Relaxed structures from a DFT study of P on O's site in NbO2 (I41/a)

They can include metastable forms and reference structures, such as a clean host or a free molecule. Learned potentials proposed many of the starting structures, and made any amorphous part.

A periodic cell (Nb32O63P, charge +6, atomic moments summing to 0.9 μB), relaxed in r2SCAN with forces of up to 0.20 eV/Å left:
96
Lattice="-6.8629 -6.8629 -2.9952 -6.8629 6.8629 -2.9952 0 0 -11.981" pbc="T T T"
O -12.084 0.186 -16.545
Nb -11.997 1.692 -15.28
Nb -8.539 5.068 -15.148
O -7.188 -5.087 -14.994
O -10.642 -1.645 -14.958
O -10.079 1.55 -14.919
O -7.015 1.573 -14.932
Nb -8.63 -1.683 -14.794
O -6.583 4.986 -14.696
O -5.144 -3.688 -13.569
Nb -5.104 -1.594 -13.647
Nb -8.576 1.859 -13.612
O -8.616 -3.234 -13.531
O -5.091 2.989 -13.511
Nb -4.99 4.941 -13.513
O -8.578 -0.213 -13.379
O -12.079 0.491 -13.412
O -8.558 3.771 -13.388
Nb -12.004 -1.475 -13.342
O -5.034 0.372 -13.283
O -3.666 -1.8 -12.16
Nb -8.412 -1.766 -12.107
O -6.461 -1.716 -12.042
O -10.471 -1.622 -11.984
O -7.219 1.682 -12.001
O -6.459 5.236 -11.992
O -7.067 -5.034 -11.904
O -9.989 1.762 -11.922
O -3.152 1.775 -11.93
Nb -5.309 1.796 -11.783
Nb -8.411 5.235 -11.817
O -4.906 -3.82 -10.681
Nb -12.008 -1.481 -10.675
Nb -8.584 -5.024 -10.6
O -1.671 -0.325 -10.588
Nb -4.996 -1.747 -10.491
O -8.588 -0.324 -10.488
O -5.083 0.25 -10.529
O -12.104 0.471 -10.542
O -5.148 3.333 -10.483
O -8.478 3.633 -10.54
O -8.769 -3.047 -10.419
Nb -1.717 1.575 -10.319
Nb -8.573 1.704 -10.332
O -3.521 -1.65 -9.164
Nb -5.209 1.766 -9.125
Nb -5.058 -4.823 -9.028
Nb -9.017 -1.566 -9.032
O -10.103 1.513 -8.971
O -6.641 5.159 -8.951
O -7.169 -4.93 -8.9
P -6.646 -2.091 -8.938
O -10.904 -1.807 -8.918
O -3.223 1.705 -8.931
O -7.125 1.53 -8.779
Nb -4.833 -1.695 -7.562
O -5.152 3.234 -7.552
O -8.686 -0.406 -7.482
O -12.198 0.161 -7.526
O -5.008 0.293 -7.452
Nb -8.66 1.837 -7.548
O -8.562 3.714 -7.491
O -8.81 -3.062 -7.428
O -4.882 -3.786 -7.319
O -1.665 -0.107 -7.323
Nb -5.264 1.827 -6.216
O -6.52 5.102 -6.17
O -10.727 -1.73 -6.059
Nb -1.786 -1.708 -6.128
Nb -11.951 1.663 -6.065
O -7.274 -5.014 -5.989
Nb -8.389 -1.799 -6.003
O -6.484 -1.703 -5.986
O -10.004 1.601 -5.985
O -7.183 1.606 -6.013
O -3.142 1.796 -5.938
Nb -5.294 -5.135 -5.813
O -3.69 -1.747 -5.784
Nb -8.46 5.131 -5.821
O -5.062 0.388 -4.711
O -8.658 -0.408 -4.565
Nb -1.748 1.639 -4.594
O -8.585 3.508 -4.636
O -5.182 -3.665 -4.495
O -8.693 -3.06 -4.525
O -1.679 -0.273 -4.477
O -5.246 3.003 -4.49
Nb -5.506 4.979 -4.434
Nb -5.13 -1.58 -4.334
Nb -8.569 1.595 -4.335
O -6.7 -1.764 -3.045
O -3.588 -1.773 -3.035
Nb -5.053 1.393 -3.006
O -3.065 1.689 -2.975
O -1.687 -0.17 -1.518
Nb -1.796 1.768 -1.311

A periodic cell (Nb32O63P, charge -1), relaxed in r2SCAN with forces of up to 0.23 eV/Å left:
96
Lattice="-6.8629 -6.8629 -2.9952 -6.8629 6.8629 -2.9952 0 0 -11.981" pbc="T T T"
P -12.031 0.187 -16.554
O -7.041 -4.979 -15.013
O -10.653 -1.867 -15.04
O -7.029 1.718 -14.924
O -10.101 1.821 -14.941
Nb -8.733 -1.695 -14.829
Nb -5.119 -1.811 -13.671
Nb -5.116 4.68 -13.746
O -5.138 0.234 -13.551
Nb -8.581 1.88 -13.64
O -8.596 -0.152 -13.461
O -8.547 -3.231 -13.433
O -12.022 0.195 -13.404
O -5.13 2.785 -13.386
O -8.625 3.808 -13.446
O -5.163 -3.682 -13.133
Nb -8.431 -1.681 -12.152
Nb -1.823 -1.707 -12.157
O -10.415 -1.72 -11.981
O -3.253 1.64 -11.976
O -9.946 1.697 -12.026
O -6.478 4.984 -12.047
O -7.278 -5.029 -11.946
O -6.471 -1.564 -11.942
O -3.761 -1.629 -11.947
Nb -5.325 1.349 -11.945
O -7.227 1.669 -11.942
Nb -5.338 -5.253 -11.843
Nb -11.868 1.681 -11.811
Nb -8.392 5.159 -11.845
Nb -1.709 1.605 -10.656
O -5.168 3.004 -10.733
O -8.662 3.618 -10.552
O -8.588 -3.042 -10.502
O -8.623 -0.327 -10.491
O -1.622 -0.337 -10.486
O -12.018 0.125 -10.497
Nb -8.614 -4.982 -10.322
O -5.117 -3.687 -10.319
Nb -5.122 -1.785 -10.325
O -5.106 0.34 -10.316
Nb -8.636 1.595 -10.319
Nb -5.136 4.987 -10.347
O -7.04 -5.153 -9.083
O -6.69 -1.635 -9.065
O -10.641 -1.719 -9.004
O -3.604 -1.633 -8.984
O -7.054 1.785 -9.031
O -3.112 1.791 -9.027
Nb -5.021 2.026 -8.974
O -6.724 5.094 -8.973
O -10.148 1.729 -8.922
Nb -8.695 -1.703 -8.821
Nb -5.128 4.997 -7.722
Nb -5.148 -1.518 -7.61
O -1.701 -0.138 -7.589
Nb -8.597 1.896 -7.647
O -5.198 -3.588 -7.521
O -8.617 -0.14 -7.455
O -12.014 0.414 -7.483
O -5.179 0.427 -7.541
O -8.567 3.826 -7.495
O -8.502 -3.258 -7.443
Nb -12.011 -1.495 -7.374
O -5.134 3.062 -7.287
Nb -5.315 -5.171 -6.214
Nb -8.422 -1.685 -6.162
Nb -1.837 -1.678 -6.184
O -7.233 -5.167 -5.97
O -10.451 -1.901 -6.036
O -3.789 -1.68 -5.985
O -7.252 1.698 -6.021
O -3.281 1.686 -6.002
O -9.954 1.864 -6.024
O -6.464 5.147 -6.033
O -6.494 -1.667 -5.946
Nb -5.333 1.69 -5.761
Nb -8.41 5.18 -5.836
O -5.169 -3.779 -4.698
Nb -1.701 1.596 -4.671
O -8.57 3.616 -4.573
O -8.581 -3.05 -4.539
O -8.674 -0.324 -4.537
O -1.675 -0.331 -4.494
O -5.152 0.142 -4.481
O -5.166 3.24 -4.504
Nb -8.591 -4.975 -4.332
Nb -5.134 -1.871 -4.295
Nb -8.582 1.615 -4.307
Nb -4.983 1.668 -3.164
O -6.726 -1.723 -3.031
O -3.54 -1.667 -3.049
O -3.061 1.697 -2.996
O -6.695 4.923 -2.978
Nb -5.002 -4.722 -2.904
O -1.626 -0.152 -1.509

A periodic cell (Nb32O63P, charge +1), relaxed in r2SCAN with forces of up to 0.23 eV/Å left:
96
Lattice="-6.8629 -6.8629 -2.9952 -6.8629 6.8629 -2.9952 0 0 -11.981" pbc="T T T"
P -12.694 0.278 -16.684
O -10.664 -1.622 -15.045
O -10.124 1.686 -14.961
O -7.025 1.693 -14.861
Nb -8.718 -1.671 -14.814
Nb -5.111 -1.707 -13.654
Nb -8.599 1.823 -13.618
Nb -5.106 4.794 -13.625
Nb -8.189 -5.349 -13.501
O -8.586 -3.247 -13.504
O -12.052 0.269 -13.475
O -5.035 0.288 -13.455
O -4.983 2.875 -13.457
O -8.557 -0.184 -13.364
O -8.645 3.741 -13.392
O -5.116 -3.639 -13.217
Nb -1.818 -1.781 -12.12
Nb -8.424 -1.748 -12.131
O -10.455 -1.7 -11.969
O -9.964 1.669 -12.009
O -6.504 5.018 -12.01
Nb -5.247 -5.203 -11.949
O -6.48 -1.673 -11.941
O -3.756 -1.739 -11.93
Nb -5.26 1.581 -11.867
O -2.941 1.629 -11.925
O -7.154 1.692 -11.945
O -7.251 -4.83 -11.847
Nb -11.88 1.659 -11.809
Nb -8.459 5.131 -11.819
O -5.006 3.186 -10.711
O -8.679 -3.044 -10.458
O -1.741 -0.391 -10.491
O -8.613 -0.342 -10.51
O -12.06 0.118 -10.452
O -8.635 3.602 -10.533
O -5.153 -3.755 -10.357
O -5.042 0.237 -10.394
Nb -8.636 -4.978 -10.291
Nb -5.131 -1.832 -10.329
Nb -8.607 1.571 -10.317
Nb -5.151 5.128 -10.319
O -7.061 -5.162 -9.079
O -6.709 -1.652 -9.101
O -2.982 1.721 -9.088
Nb -4.918 1.823 -9.089
O -10.657 -1.68 -8.951
O -7.009 1.819 -9.037
O -3.644 -1.687 -8.948
O -10.141 1.76 -8.935
O -6.703 5.067 -8.938
Nb -8.703 -1.683 -8.803
Nb -8.56 1.878 -7.679
Nb -5.124 4.989 -7.662
O -5.228 -3.606 -7.551
Nb -5.203 -1.553 -7.579
O -1.65 -0.153 -7.567
O -5.167 0.394 -7.573
O -12.019 0.427 -7.495
O -8.596 3.815 -7.462
O -8.573 -3.257 -7.427
O -8.628 -0.121 -7.408
O -5.05 3.041 -7.401
Nb -12.039 -1.498 -7.313
Nb -5.291 -5.162 -6.207
Nb -1.849 -1.696 -6.153
Nb -8.439 -1.683 -6.149
O -3.79 -1.704 -5.998
O -3.26 1.637 -5.973
O -7.234 1.715 -6.029
O -9.995 1.799 -5.976
O -6.46 5.104 -5.985
O -7.252 -5.163 -5.946
O -10.486 -1.742 -5.937
O -6.508 -1.667 -5.92
Nb -5.321 1.722 -5.814
Nb -8.415 5.173 -5.826
O -5.235 -3.734 -4.714
Nb -1.682 1.585 -4.661
O -8.603 3.591 -4.613
Nb -8.719 -4.98 -4.509
O -8.655 -3.037 -4.493
O -8.607 -0.308 -4.543
O -1.664 -0.344 -4.474
O -5.105 0.162 -4.548
O -5.065 3.239 -4.494
Nb -5.132 -1.828 -4.286
Nb -8.552 1.61 -4.316
O -7.207 -4.813 -3.16
Nb -5.095 1.654 -3.192
Nb -4.978 -4.737 -2.985
O -6.716 -1.648 -3.028
O -3.536 -1.625 -3.032
O -3.085 1.666 -3.027
O -6.7 4.742 -2.962
O -1.544 -0.195 -1.402

A periodic cell (Nb32O63P, atomic moments summing to 0.9 μB), relaxed in r2SCAN with forces of up to 0.21 eV/Å left:
96
Lattice="-6.8629 -6.8629 -2.9952 -6.8629 6.8629 -2.9952 0 0 -11.981" pbc="T T T"
P -11.932 0.218 -16.519
O -7.041 -4.997 -15.031
O -10.642 -1.878 -14.997
O -10.115 1.832 -14.95
O -7.043 1.714 -14.948
Nb -8.725 -1.708 -14.842
Nb -8.588 1.881 -13.653
Nb -5.119 4.72 -13.708
Nb -5.124 -1.823 -13.639
O -5.144 0.228 -13.552
O -8.598 -0.16 -13.48
O -8.62 3.811 -13.451
O -8.515 -3.234 -13.423
O -12.034 0.163 -13.39
O -5.155 2.804 -13.397
O -5.196 -3.715 -13.153
Nb -8.439 -1.679 -12.154
Nb -1.807 -1.7 -12.16
O -7.265 -5.077 -11.967
O -10.416 -1.727 -11.968
O -3.76 -1.656 -11.972
Nb -5.33 1.365 -11.963
O -3.262 1.648 -11.994
O -9.952 1.688 -12.042
O -6.476 4.997 -12.023
O -6.468 -1.575 -11.949
O -7.234 1.667 -11.95
Nb -8.391 5.159 -11.852
Nb -11.87 1.695 -11.823
Nb -5.355 -5.235 -11.722
Nb -1.717 1.61 -10.671
O -5.172 2.999 -10.736
O -8.673 3.62 -10.558
O -8.571 -3.05 -10.516
O -8.617 -0.329 -10.491
O -1.626 -0.335 -10.491
O -12.026 0.137 -10.499
Nb -8.622 -4.986 -10.33
O -5.096 -3.665 -10.342
Nb -5.117 -1.733 -10.32
O -5.109 0.346 -10.324
Nb -8.641 1.597 -10.33
Nb -5.139 4.958 -10.322
O -7.036 -5.144 -9.1
O -6.68 -1.648 -9.061
O -10.638 -1.721 -9.002
O -3.608 -1.627 -8.978
O -7.056 1.789 -9.048
O -3.118 1.793 -9.039
Nb -5.028 2.028 -8.971
O -6.729 5.091 -8.957
O -10.145 1.727 -8.917
Nb -8.695 -1.712 -8.827
Nb -8.594 1.899 -7.652
Nb -5.131 4.997 -7.705
Nb -5.149 -1.518 -7.603
O -1.707 -0.139 -7.597
O -5.194 -3.599 -7.502
O -8.609 -0.142 -7.471
O -12.011 0.411 -7.487
O -5.181 0.423 -7.542
O -8.581 3.839 -7.497
O -8.491 -3.258 -7.437
Nb -11.992 -1.503 -7.35
O -5.15 3.061 -7.283
Nb -5.307 -5.178 -6.208
Nb -8.43 -1.682 -6.167
Nb -1.831 -1.675 -6.191
O -9.949 1.9 -6.057
O -7.225 -5.175 -5.977
O -10.445 -1.923 -6.013
O -3.791 -1.691 -5.974
O -7.258 1.697 -6.023
O -3.285 1.693 -6.008
O -6.464 5.16 -6.008
O -6.49 -1.679 -5.937
Nb -8.4 5.181 -5.857
Nb -5.338 1.689 -5.758
O -5.175 -3.787 -4.693
Nb -1.7 1.602 -4.682
O -8.573 3.629 -4.578
O -8.556 -3.046 -4.539
O -8.675 -0.326 -4.537
O -1.69 -0.327 -4.497
O -5.149 0.141 -4.482
O -5.169 3.239 -4.506
Nb -8.589 -4.978 -4.342
Nb -5.126 -1.875 -4.322
Nb -8.604 1.619 -4.319
Nb -4.987 1.669 -3.16
O -6.689 -1.677 -3.016
O -3.576 -1.633 -3.008
O -3.064 1.708 -3.008
O -6.682 4.94 -2.973
Nb -5.012 -4.731 -2.895
O -1.645 -0.156 -1.529

A periodic cell (Nb32O63P, charge +1), relaxed in r2SCAN with forces of up to 0.26 eV/Å left:
96
Lattice="-6.8629 -6.8629 -2.9952 -6.8629 6.8629 -2.9952 0 0 -11.981" pbc="T T T"
P -12.026 0.196 -16.655
Nb -8.402 5.099 -15.098
O -7.061 -4.96 -15.006
O -10.63 -1.82 -14.974
O -7.01 1.604 -14.922
O -10.095 1.827 -14.949
Nb -8.648 -1.671 -14.821
Nb -5.082 -1.673 -13.633
Nb -8.563 1.86 -13.645
O -5.175 2.912 -13.565
O -11.971 0.296 -13.472
O -8.661 -3.229 -13.45
O -8.64 -0.162 -13.401
O -5.114 0.265 -13.441
O -8.554 3.807 -13.401
Nb -12.064 -1.656 -13.314
O -5.138 -3.612 -13.198
Nb -5.279 4.779 -13.196
Nb -8.52 -1.704 -12.126
O -3.258 1.726 -12.107
Nb -5.323 -5.189 -11.98
O -7.286 -5.042 -12.008
O -6.539 -1.693 -11.957
O -3.6 -1.724 -11.987
O -9.948 1.71 -12.026
O -7.207 1.704 -11.974
O -10.523 -1.756 -11.929
O -6.696 5.028 -11.877
Nb -5.278 1.612 -11.843
Nb -11.871 1.68 -11.803
Nb -5.044 -1.851 -10.671
Nb -1.736 1.593 -10.698
O -5.115 3.217 -10.601
O -8.578 -3.046 -10.455
O -8.62 -0.326 -10.482
O -1.687 -0.349 -10.468
O -8.671 3.626 -10.546
Nb -8.587 -4.976 -10.37
O -12.031 0.116 -10.441
O -5.122 0.158 -10.414
O -5.119 -3.729 -10.34
Nb -8.616 1.607 -10.33
O -6.557 -1.692 -9.183
O -7.025 -5.202 -9.121
O -10.603 -1.758 -9.057
Nb -5.012 1.723 -9.142
O -3.885 -1.691 -8.964
O -3.079 1.699 -8.978
O -7.043 1.789 -8.989
O -6.727 5.08 -8.974
O -10.145 1.791 -8.919
Nb -8.542 -1.679 -8.775
Nb -1.94 -1.696 -8.817
Nb -8.58 1.894 -7.659
Nb -5.186 4.977 -7.658
O -5.241 -3.591 -7.529
O -8.553 -3.319 -7.453
Nb -11.714 -1.565 -7.46
Nb -5.576 -1.591 -7.474
O -1.703 -0.201 -7.495
O -11.938 0.346 -7.513
O -5.223 0.315 -7.544
O -5.133 3.049 -7.452
O -8.667 -0.069 -7.417
O -8.548 3.856 -7.448
Nb -5.284 -5.169 -6.199
Nb -8.577 -1.699 -6.186
O -3.896 -1.721 -6.062
Nb -1.969 -1.716 -6.115
O -3.242 1.663 -6.053
O -7.225 -5.214 -5.979
O -7.221 1.725 -6.016
O -9.939 1.917 -6.005
O -10.621 -1.926 -5.887
Nb -5.295 1.698 -5.851
O -6.4 5.122 -5.908
O -6.586 -1.689 -5.796
Nb -8.371 5.184 -5.825
O -5.221 -3.732 -4.692
Nb -1.678 1.581 -4.694
O -5.135 0.137 -4.6
O -8.517 3.627 -4.579
O -8.582 -3.043 -4.477
O -1.667 -0.37 -4.497
O -8.71 -0.32 -4.538
O -5.091 3.2 -4.497
Nb -8.573 -4.972 -4.4
Nb -5.121 -1.829 -4.272
Nb -8.564 1.618 -4.311
Nb -4.989 1.617 -3.19
O -6.681 -1.676 -3.004
O -3.519 -1.652 -3.011
O -3.048 1.602 -3.006
O -6.454 4.951 -3.016
Nb -4.98 -4.741 -2.937
O -1.563 -0.201 -1.404

A periodic cell (Nb32O63P, atomic moments summing to 0.9 μB), relaxed in r2SCAN with forces of up to 0.25 eV/Å left:
96
Lattice="-6.8629 -6.8629 -2.9952 -6.8629 6.8629 -2.9952 0 0 -11.981" pbc="T T T"
P -12.857 0.216 -16.802
O -10.673 -1.635 -15.007
O -7.034 1.652 -14.974
Nb -8.698 5.02 -15.009
O -10.156 1.657 -14.947
Nb -8.714 -1.694 -14.819
Nb -5.161 -1.645 -13.69
Nb -8.582 1.812 -13.675
O -5.138 2.927 -13.556
Nb -5.121 4.871 -13.56
Nb -8.221 -5.361 -13.477
O -8.57 -3.273 -13.522
O -12.063 0.314 -13.512
O -5.081 0.317 -13.492
O -8.57 -0.181 -13.402
O -5.176 -3.607 -13.344
Nb -12.027 -1.627 -13.274
O -8.589 3.736 -13.349
Nb -8.443 -1.753 -12.156
Nb -5.275 -5.178 -12.118
O -3.772 -1.801 -12.058
O -6.514 -1.706 -11.972
O -9.95 1.7 -12.035
O -7.161 1.709 -11.964
O -10.487 -1.736 -11.928
Nb -11.871 1.726 -11.869
Nb -5.245 1.67 -11.895
O -3.005 1.651 -11.937
O -6.499 4.996 -11.934
O -7.252 -4.893 -11.814
Nb -8.455 5.133 -11.773
O -12.071 0.15 -10.583
O -5.038 0.156 -10.616
O -4.991 3.215 -10.57
O -5.138 -3.77 -10.499
O -8.685 -3.044 -10.468
O -1.785 -0.47 -10.467
O -8.63 -0.36 -10.516
O -8.63 3.594 -10.488
Nb -8.587 1.557 -10.353
Nb -8.639 -4.974 -10.287
Nb -5.14 -1.846 -10.346
Nb -4.932 1.671 -9.192
O -7.057 -5.083 -9.07
O -6.718 -1.677 -9.088
O -2.993 1.615 -9.06
O -10.668 -1.661 -8.962
O -3.623 -1.731 -8.996
O -10.142 1.734 -8.982
O -7.009 1.684 -9.021
O -6.684 5.047 -8.913
Nb -8.727 -1.698 -8.809
Nb -5.183 -1.566 -7.673
Nb -8.579 1.869 -7.709
O -12.007 0.409 -7.589
O -5.099 3.028 -7.583
Nb -5.138 4.986 -7.574
O -5.177 -3.583 -7.509
O -1.621 -0.157 -7.511
O -5.121 0.371 -7.498
O -8.604 -3.253 -7.423
O -8.629 -0.137 -7.428
O -8.59 3.802 -7.45
Nb -12.038 -1.508 -7.261
Nb -5.298 -5.163 -6.256
Nb -8.454 -1.684 -6.14
Nb -1.854 -1.703 -6.126
O -7.255 -5.179 -5.973
O -6.531 -1.678 -6.003
O -3.778 -1.694 -6.014
O -10.019 1.741 -6.041
O -7.251 1.744 -6.035
O -3.271 1.677 -5.966
O -6.49 5.12 -5.962
O -10.509 -1.749 -5.913
Nb -5.335 1.752 -5.888
Nb -8.457 5.173 -5.803
O -5.235 -3.72 -4.742
Nb -1.69 1.585 -4.667
O -8.687 3.588 -4.666
O -5.157 0.185 -4.635
Nb -8.69 -4.997 -4.467
O -8.71 -3.046 -4.529
O -8.64 -0.313 -4.545
O -1.666 -0.348 -4.457
O -5.008 3.251 -4.539
Nb -5.148 -1.808 -4.356
Nb -8.607 1.625 -4.348
O -7.205 -4.761 -3.223
Nb -5.068 1.672 -3.242
O -6.732 -1.654 -3.11
O -3.579 -1.62 -3.061
O -6.714 4.677 -3.135
Nb -5.021 -4.848 -3.035
O -3.079 1.637 -3.022
O -1.578 -0.246 -1.368

A periodic cell (Nb32O63P, atomic moments summing to 0.9 μB), relaxed in r2SCAN with forces of up to 0.21 eV/Å left:
96
Lattice="-6.8629 -6.8629 -2.9952 -6.8629 6.8629 -2.9952 0 0 -11.981" pbc="T T T"
P -12.203 0.221 -16.822
O -7.083 -4.888 -15.068
O -7.031 1.622 -14.969
O -10.124 1.767 -14.979
O -10.65 -1.757 -14.911
Nb -8.68 -1.662 -14.786
Nb -5.158 -1.646 -13.673
Nb -8.578 1.88 -13.675
O -5.215 2.915 -13.606
O -12.015 0.305 -13.502
O -5.15 0.294 -13.497
O -8.667 -3.23 -13.441
O -8.64 -0.138 -13.392
O -8.569 3.811 -13.39
Nb -5.114 4.801 -13.392
O -5.168 -3.602 -13.269
Nb -12.008 -1.63 -13.19
Nb -5.316 -5.197 -12.06
Nb -1.828 -1.764 -12.085
Nb -8.441 -1.693 -12.123
O -3.271 1.762 -12.141
O -7.291 -5.033 -12.037
O -3.752 -1.721 -11.999
O -7.228 1.728 -12.007
O -9.953 1.753 -12.036
O -6.526 -1.702 -11.944
Nb -11.883 1.743 -11.855
Nb -5.299 1.672 -11.88
O -6.498 5.067 -11.91
O -10.483 -1.767 -11.85
Nb -8.457 5.188 -11.787
Nb -1.742 1.609 -10.752
O -12.018 0.153 -10.596
O -5.129 0.161 -10.592
O -5.125 3.24 -10.551
O -5.141 -3.752 -10.504
O -8.644 -0.322 -10.49
O -1.647 -0.329 -10.493
O -8.587 3.62 -10.537
Nb -8.601 -4.947 -10.442
O -8.604 -3.01 -10.402
Nb -8.603 1.603 -10.353
Nb -5.145 -1.841 -10.323
O -7.03 -5.086 -9.173
Nb -5.018 1.686 -9.199
O -6.698 -1.61 -9.03
O -3.593 -1.648 -9.036
O -7.038 1.678 -8.975
O -3.081 1.657 -9.027
O -10.142 1.774 -8.965
O -10.662 -1.659 -8.87
O -6.671 5.072 -8.851
Nb -8.705 -1.658 -8.784
Nb -8.588 1.885 -7.68
Nb -5.143 -1.546 -7.647
O -12.001 0.426 -7.606
O -5.132 3.056 -7.592
O -5.157 -3.561 -7.514
O -5.108 0.381 -7.497
Nb -5.137 4.997 -7.484
O -8.533 -3.238 -7.447
O -8.661 -0.129 -7.37
O -1.656 -0.149 -7.433
O -8.551 3.826 -7.431
Nb -12.013 -1.466 -7.198
Nb -5.3 -5.154 -6.266
Nb -8.464 -1.684 -6.097
Nb -1.833 -1.714 -6.139
O -3.235 1.768 -6.059
O -7.238 -5.171 -6.028
O -6.53 -1.657 -6.009
O -3.76 -1.711 -5.983
O -7.224 1.749 -6.041
O -9.966 1.877 -6.043
O -10.51 -1.939 -5.939
Nb -5.302 1.778 -5.887
O -6.458 5.184 -5.864
Nb -8.448 5.203 -5.83
O -5.236 -3.693 -4.764
O -5.136 0.192 -4.659
Nb -1.673 1.615 -4.75
O -8.591 3.63 -4.622
Nb -8.591 -4.974 -4.454
O -8.708 -0.308 -4.521
O -1.658 -0.314 -4.493
O -5.096 3.266 -4.515
O -8.597 -3.029 -4.448
Nb -5.145 -1.784 -4.347
Nb -8.58 1.642 -4.338
Nb -5.004 1.66 -3.239
O -6.726 -1.634 -3.099
O -3.059 1.646 -3.068
Nb -4.995 -4.688 -3.015
O -3.567 -1.605 -3.032
O -6.663 4.84 -3.013
O -1.583 -0.189 -1.379

A periodic cell (Nb64O127P, charge -1), relaxed in r2SCAN with forces of up to 0.12 eV/Å left:
192
Lattice="6.8629 6.8629 8.9857 -6.8629 6.8629 8.9857 0 -13.7257 5.9905" pbc="T T T"
O 0.388 -1.832 2.943
O -0.372 -5.203 3.001
Nb 1.538 1.674 3.046
O -0.425 1.886 3.004
O -1.664 -0.17 4.437
O 1.715 0.277 4.538
Nb -1.725 1.878 4.646
Nb 1.725 -1.725 4.657
O 1.77 3.082 4.672
Nb -1.844 -1.72 5.804
O 0.13 -8.562 5.946
O -0.185 -5.098 5.913
O -0.162 1.686 5.915
O -0.197 -11.821 5.964
Nb 1.86 -5.109 5.971
O 0.167 -1.773 6.036
O -3.247 1.69 5.967
O 3.773 1.652 5.98
Nb 1.853 1.649 6.234
Nb 1.728 -8.54 7.308
Nb -1.709 -5.002 7.313
Nb 1.729 -1.896 7.309
Nb -1.699 1.569 7.319
Nb 1.709 5.262 7.329
O 5.118 3.581 7.379
O 1.698 -6.538 7.49
O -1.725 -3.072 7.495
O -1.7 -0.361 7.483
O 1.673 3.229 7.544
O -1.662 3.592 7.527
O -1.734 -7.021 7.57
O 1.717 -3.842 7.61
O 1.695 0.108 7.586
Nb -5.138 5.364 7.693
O 1.72 -10.474 7.788
Nb -1.566 -8.574 8.834
Nb -5.008 1.616 8.795
Nb -1.559 5.148 8.836
Nb 5.03 5.104 8.825
O -3.594 -1.723 8.935
Nb 1.545 1.675 8.872
O 0.361 -8.551 9.036
O -0.371 -5.18 8.969
O 3.584 -5.185 8.958
O -3.083 -5.126 8.958
O 0.369 -1.754 8.959
O 3.095 -1.761 8.966
O -3.078 1.669 8.982
O -0.387 1.684 9.018
O 3.597 1.688 9.024
O -3.583 4.936 9.01
O 0.373 5.146 9.022
O 3.093 5.099 8.975
Nb -1.552 -1.718 9.135
Nb 1.547 -5.215 9.201
Nb -5.138 -1.638 10.311
Nb 5.133 1.85 10.324
Nb -5.123 4.692 10.288
P -5.239 7.08 10.334
O 1.713 -3.628 10.424
O -1.713 -3.274 10.411
O -1.706 -0.187 10.445
O 1.737 7.009 10.428
O -1.77 -9.912 10.494
O -1.747 -7.211 10.477
O 5.128 -0.187 10.515
O -5.122 0.286 10.522
O 1.724 0.31 10.48
O -5.108 2.797 10.531
O 1.737 3.053 10.46
O -1.701 3.778 10.469
O 5.103 3.773 10.531
O -1.771 6.529 10.456
O 5.209 6.506 10.45
Nb 1.741 -8.734 10.624
O 1.735 -6.696 10.57
O 5.178 -3.271 10.556
Nb 1.719 -1.615 10.647
Nb -1.75 1.854 10.642
Nb 1.736 4.979 10.647
Nb -1.736 -5.284 10.654
Nb -5.319 -5.202 11.745
Nb -1.849 -1.73 11.806
Nb 5.311 -1.709 11.824
Nb 1.847 8.545 11.804
O 0.169 -8.568 11.907
Nb 1.848 -5.127 11.86
O -0.168 1.707 11.865
O 3.752 1.697 11.942
O -3.781 5.05 11.937
O 0.173 5.157 11.913
O 3.276 5.18 11.94
O -3.788 -8.571 12.016
O 3.264 -8.536 11.983
O 3.781 -5.157 11.988
O -3.283 -5.142 12.016
O -0.187 -5.14 12.031
O 0.177 -1.757 12.029
O -3.767 -1.71 12.01
O 3.262 -1.738 12.007
O -3.244 1.655 12.012
O 3.781 8.55 11.998
O -3.227 8.697 11.998
Nb -1.855 5.147 12.141
Nb 5.324 5.147 12.126
O -0.166 8.596 12.074
Nb -1.837 -8.568 12.165
Nb -5.32 1.575 12.185
Nb 1.828 1.703 12.152
Nb -1.743 -4.993 13.319
O -5.196 -3.772 13.256
Nb 1.73 -1.873 13.318
Nb -1.668 1.57 13.317
O -5.149 3.179 13.341
Nb 1.723 5.281 13.304
Nb -1.728 8.745 13.341
O 5.098 -0.345 13.444
O 5.11 3.596 13.396
O 5.21 -7.051 13.505
O -5.143 -6.46 13.452
O 1.69 -6.536 13.496
O 1.721 -3.808 13.53
O -1.703 -3.06 13.494
O 5.118 -3.044 13.468
O -1.653 -0.354 13.469
O 1.711 0.151 13.503
O 1.702 3.265 13.518
O -1.639 3.602 13.505
O -1.729 6.699 13.49
O 1.717 7.208 13.484
O 1.76 9.903 13.485
O -1.774 -7.025 13.553
Nb 5.141 -4.98 13.622
O -5.121 0.183 13.598
Nb 5.081 1.58 13.641
Nb -5.137 -1.848 13.675
Nb 1.558 1.701 14.795
Nb -1.557 5.159 14.8
O -0.376 -5.169 14.946
O 3.605 -5.163 14.912
O -3.546 -1.695 14.941
O -3.077 1.762 14.903
O -3.084 -4.995 14.986
Nb -4.994 -4.669 15.042
O 0.392 -1.715 14.959
O 3.065 -1.703 14.979
O -0.368 1.708 15.021
O -3.582 5.13 15.009
O 3.094 5.136 14.974
O 0.373 5.152 14.983
O -0.368 8.569 14.967
Nb 1.556 -5.166 15.143
Nb -1.55 -1.701 15.131
Nb 5.006 -1.677 15.144
O 3.578 1.711 15.052
Nb 1.561 8.582 15.122
Nb 5.139 -5.275 16.307
O 1.706 -3.615 16.438
O -1.645 -3.239 16.449
O -1.709 -0.148 16.41
O 1.714 3.063 16.42
O -1.735 3.8 16.433
O 1.716 7.006 16.356
O 5.067 -3.233 16.498
O 1.689 0.332 16.454
O -1.71 6.508 16.463
O 1.729 10.084 16.465
Nb 1.71 -1.596 16.648
Nb -1.735 1.872 16.638
Nb 1.727 4.986 16.627
Nb -1.72 8.441 16.649
Nb -1.699 -5.264 16.656
Nb -1.824 -1.68 17.803
O -0.179 1.746 17.909
O 0.172 5.126 17.91
O -3.75 -1.668 18.006
O 3.251 -1.718 18.015
O -0.165 8.535 18.025
O 0.162 11.707 17.995
O 0.183 -1.735 18.068
Nb 1.86 1.707 18.078
Nb -1.851 5.135 18.13
Nb 1.739 -1.896 19.341
Nb -1.724 1.588 19.289
O 1.737 0.14 19.424
O -1.72 -3.041 19.498
O -1.692 -0.339 19.503
O 1.697 3.237 19.503
O 0.4 -1.71 20.99
O -0.378 1.676 20.984
O 0.368 5.208 21
Nb -1.55 -1.705 21.123
